Simulation summary

| compound | space group | method | remark | result | observed |
|---|---|---|---|---|---|
| ZrWHfC3 | P3m1, #156 | PET-OMAD-S (machine-learned potential) | - | polycrystalline shear modulus in the Voigt-Reuss-Hill approximation 173.6 GPa; isotropic Young's modulus in the Voigt–Reuss–Hill (VRH) scheme 427.9 GPa; elastic stiffness coefficient c11 488.3 GPa; elastic stiffness coefficient c12 144.3 GPa; elastic stiffness coefficient c13 169.8 GPa; elastic stiffness coefficient c33 450.9 GPa | ZrWHfC3 (alloy, Fm-3m): Young's modulus 443 GPa (ultrasonic) |
| HfPtSe2Te2 | P2/m | rev-vdW-DF2 | - | electronic DOS in a window of about ±0.2 eV centered on the Fermi energy 0.311 states/eV per atom | - |
| 2H-NbS2 | P63/mmc | rVV10 | - | elastic stiffness coefficient c33 52.16 GPa; elastic stiffness coefficient c44 4.54 GPa; Poisson's ratio (Voigt–Reuss–Hill average) 0.325 | - |
| InAgO | P4/mmm | WC | without LO-TO splitting | highest phonon wavenumber at q = 0 (without LO–TO splitting) 337 cm^-1 | - |